When Au$_{2}$SiP$_{2}$ in Cmcm, no. 63 is calculated with MACE-MPA-0 (machine-learned potential) (remark: without LO-TO splitting), the top optical phonon is 485 cm⁻¹.
We ran PET-OMAD-S (machine-learned potential) on Hf3ZrN2 in Amm2 (remark: without LO-TO splitting) and found that its top optical phonon is 546 cm⁻¹.
When ordered Mg$_{0.5}$Zn$_{0.5}$O in Cm, no. 8 is calculated with PBEsol (remark: without LO-TO splitting), the top optical phonon is 546 cm⁻¹.
We ran PBE+D3(BJ) on Mo$_{2}$SSe$_{2}$Te in P3m1, no. 156 (-0.8% biaxial strain in the (0001) plane) (remark: without LO-TO splitting) and found that its top optical phonon is 428 cm⁻¹.
When Ni$_{3}$Cu$_{3}$Sn$_{2}$ in R$\bar{3}$m, no. 166 is calculated with PET-OMat-S (machine-learned potential) (remark: without LO-TO splitting), the top optical phonon is 215 cm⁻¹.
We ran SevenNet-l3i5+D3(BJ) (machine-learned potential) on BiSbO4 in Cmmm (remark: without LO-TO splitting) and found that its top optical phonon is 688 cm⁻¹. Experimentally, BiSbO4 (C2/c) has a highest zone-centre phonon of 783 cm⁻¹ (powder, Raman).
We ran WC on TaPd$_{3}$ in Pm$\bar{3}$m, no. 221 (remark: without LO-TO splitting) and found that its top optical phonon is 206 cm⁻¹.
We ran MACE-MPA-0 (machine-learned potential) on ordered W$_{0.5}$Mo$_{0.5}$O$_{2}$ in Cmmm, no. 65 (remark: doubtful: it relaxed to a cell whose proportions differ from the given one's by over 8%; without LO-TO splitting) and found that its top optical phonon is 703 cm⁻¹.